DFT results

Ta2NiSe5, isolated sheet / DFT-PBE / length of lattice vector a 3.499 Å / cell parameter along the b axis 15.75 Å / avg. NN distance r_NN 2.481 Å / thickness d from the bottommost to the topmost atom 4.408 Å / avg. distance from Ni to its 4 NNs 2.366 Å
CuH (space group P63mc) / DFT-PBEsol / length of lattice vector a 2.820 Å / cell length c 4.484 Å; vs measured: a = 2.89, c = 4.61 Å (wurtzite, X-ray and neutron diffraction)
TiMoN2 (space group P-3m1, trigonal) / DFT (LDA) / length of lattice vector a 2.817 Å / cell length c 5.500 Å / calculated density 7.551 g/cm3 / avg. NN distance r_NN 2.116 Å / shortest interatomic distance d_min 2.102 Å
ScTaO4 (space group I41/a, tetragonal) / DFT-r2SCAN / length of lattice vector a 5.008 Å / cell length c 10.48 Å / calculated density 7.324 g/cm3 / avg. NN distance r_NN 1.942 Å / avg. distance from Ta to its 4 NNs 1.897 Å
Ba5Si3 (space group P4/ncc, tetragonal) / DFT-PBE / length of lattice vector a 8.512 Å / cell length c 16.69 Å; vs measured: a = 8.465, c = 16.45 Å (298 K, diffraction)
CoNiSi2 (space group P21, monoclinic) / DFT-PBEsol / length of lattice vector a 4.423 Å / cell parameter along the b axis 4.431 Å / cell length c 4.433 Å / calculated density 6.643 g/cm3 / avg. NN distance r_NN 2.324 Å / cell angle beta (conventional cell) 90.23 degrees
S (space group P3121, trigonal), Sb_S center, 1 out of 27 / DFT-PBE / length of lattice vector a 5.191 Å / cell length c 4.434 Å / average of the 2 shortest interatomic distances from the doping site 2.461 Å / ΔV/V (per-atom volumes) 3.856 %
TaNbO5 (space group Pmm2, orthorhombic) / DFT-PBE / length of lattice vector a 3.856 Å / cell parameter along the b axis 13.06 Å / cell length c 3.952 Å
GeTiO4 (space group P-421m, tetragonal), Nb_Ti center, 1 out of 4 / DFT-r2SCAN / length of lattice vector a 4.509 Å / cell length c 5.960 Å / average of the 6 shortest interatomic distances from the doping site 2.007 Å / ΔV/V (per-atom volumes) 1.878 %
GeSi2C2Sn (space group P3m1, trigonal) / DFT-PBE / length of lattice vector a 3.526 Å / cell length c 8.829 Å / calculated density 4.743 g/cm3 / avg. NN distance r_NN 2.007 Å / shortest interatomic distance d_min 1.873 Å
Rh2CoNiAl4 (space group P4/mmm) / DFT-PBEsol / length of lattice vector a 5.827 Å / cell length c 2.928 Å / calculated density 7.205 g/cm3 / avg. NN distance r_NN 2.520 Å / avg. distance from Al to its 8 NNs 2.527 Å
WMoGeSi3 (space group Amm2) / DFT-PBE / length of lattice vector a 4.606 Å / cell parameter along the b axis 4.602 Å / cell length c 7.973 Å / calculated density 8.582 g/cm3 / avg. NN distance r_NN 2.624 Å / shortest interatomic distance d_min 2.599 Å